Benchmark for Fe3(PO4)2 (P21/c)

Volume
- measured: 11.57 Å³/atom (diffraction)
- calculated, r2SCAN+U: 13.36 Å³/atom